Simulation summary

## tetragonal InMgPd8Pt2Ge2 [I4/mmm]
r2SCAN results
V/N: 16.0 Å3/atom

## Mn6FeInO2 [Fm-3m]
PET-OMat-S (machine-learned potential) results
V/N: 16.6 Å3/atom

## MgHfN2 [P3m1], -1% biaxial strain in the (11-20) plane
HSE06 results
V/N: 12.2 Å3/atom

## triclinic NO2 (nitrogen dioxide) [P-1], at 4.5 GPa
PET-MAD-S 1.6+D3(BJ) (machine-learned potential) results
V/N: 10.5 Å3/atom
measured: NO2 (P21/c) at ambient pressure: volume = 13.54 Å³/atom (228 K, diffraction)

## alpha-tin
CHGNet 0.3.0 (machine-learned potential) results
V/N: 36.9 Å3/atom
measured: volume = 34.19 Å³/atom (diffraction)

## stannite SnHgCu2S4, at 8 GPa
PBEsol results
V/N: 19.1 Å3/atom

## monoclinic ordered SrHf0.5Zr0.5P2 [P2/m], P2/m order with 46% unlike pairs
r2SCAN results
V/N: 22.9 Å3/atom

## Sc4RhCu2Al [R-3m]
r2SCAN results
V/N: 17.6 Å3/atom

## hexagonal Al2CaP2 [P63/mmc]
PBEsol results
V/N: 21.0 Å3/atom

## orthorhombic Pd5V [Cmmm], -2.4% biaxial strain in the (100) plane
MEAM (force field) results
V/N: 14.4 Å3/atom

## hexagonal iron germanide [P6/mmm], +1.6% uniaxial strain along [11-20]
MACE-MPA-0 (machine-learned potential) results
V/N: 14.3 Å3/atom
measured: unstrained FeGe (P213): volume = 12.89 Å³/atom (diffraction)

## monoclinic C2H8FN4O4P [Cc]
r2SCAN+D3(BJ)-ATM results
V/N: 9.2 Å3/atom
measured: volume = 9.40 Å³/atom (120 K, diffraction)

## rhombohedral Ga2Au2HfMg2 [R-3m]
PET-MAD-S 1.6 (machine-learned potential) results
V/N: 18.4 Å3/atom

## orthorhombic Sc4SbS2 [Cmcm], -4.5% biaxial strain in the (001) plane
HSE06 results
V/N: 19.3 Å3/atom

## C7H5NO5 [P-1]
r2SCAN+D3(BJ) results
V/N: 9.6 Å3/atom
measured: volume = 9.91 Å³/atom (120 K, diffraction)

## monoclinic C4H7BrINS2 [Cc]
PBEsol results
V/N: 14.4 Å3/atom
measured: volume = 14.56 Å³/atom (293 K, diffraction)